DFT results

* Ge₄Si₅Sn₃ (P3m1): PBE V/N 25 Å³/atom
* wurtzite ZnSe (P63mc), +1% biaxial strain in the (0001) plane: Stillinger-Weber (force field) V/N 23 Å³/atom; vs expt.: unstrained ZnSe (P63mc): volume = 22.39 Å³/atom (diffraction)
* GeSi (Pmm2): LDA V/N 21 Å³/atom
* Ni₃PtSi₄ (R3): MACE-MPA-0 (machine-learned potential) V/N 12 Å³/atom